Formula & Space group & System & Functional & Remark & Result & expt. \\
\hline
ilmenite-type MgGeO$_3$ & - & ruthenium on the germanium site (RuGe), x_Ru = 12.5% & GGA-PBEsol & - & net spin magnetisation per cell 1.999 Bohr magnetons; maximum site-projected spin moment 1.445 Bohr magnetons & - \\
NbW$_3$Mo$_8$ & Cmmm & - & r2SCAN meta-GGA & - & E$_f$ -0.03 eV per atom & - \\
Mg3YZn3 & P63/m & neutral Y vacancy, 28-atom cell, from the pure elements & PET-OMat-S (machine-learned potential) & - & energy of formation 1.86 eV & - \\
ilmenite ZnSnO$_3$ & - & phosphorus on the zinc site (PZn), x_P = 12.5% & TM & doubtful & calculated largest energy gap near the Fermi level 0.901 eV & undoped ZnSnO3 (R-3): optical gap 3.7 eV (at an unstated temperature, by optical absorption) \\
OsCl$_4$ & Cmmm & neutral chlorine-site vacancy (VCl) (1-fold site), calculated in a cell of 30 atoms & r2SCAN-L & - & net spin magnetisation per cell 1 Bohr magnetons; maximum site-projected spin moment 1.334 Bohr magnetons & - \\
Co2PtTe6 & P-31m & (10-10) surface, 11.6 Å film & PET-OMat-S (machine-learned potential) & - & surface formation energy 0.67 J m⁻² & - \\
Pu & Fddd & - & SevenNet-l3i5 (machine-learned potential) & - & volume per atom 17.6 A^3/atom & Pu (P21/m): volume 20.04 Å³/atom (diffraction) \\
Ir$_2$ZnGa & Cmmm & - & SevenNet-0 (machine-learned potential) & - & C44 56.97 GPa; Hill-averaged Poisson ratio 0.421; longitudinal sound velocity v$_l$ (polycrystalline) 4.245 km s⁻¹; polycrystalline transverse sound velocity 1.568 km s⁻¹; θ$_D$^el 218.9 K & - \\
Ca5Ag & P4/mmm & (101) surface, 11.0 Å film & HSE06 hybrid DFT & doubtful: it includes the strain energy of another functional's geometry & surface formation energy 0.61 J m⁻² & - \\
In7RuSb8 & Fmm2 & close pair & HSE06 hybrid DFT & doubtful & calculated largest energy gap near the Fermi level 0.520 eV; calculated E$_{LUMO}$ − E$_{HOMO}$ 0.520 eV & - \\
Sr$_2$AsCl & R-3m & - & DFT-LDA & without LO-TO splitting & highest optical phonon frequency at Γ 169 cm^-1 & - \\
Ti$_5$GaSi$_2$ & I4/mcm & neutral gallium-site vacancy (VGa), calculated in a cell of 32 atoms & HSE06 hybrid DFT & - & DOS within ~0.4 eV of E$_F$ 0.799 states/eV per atom & - \\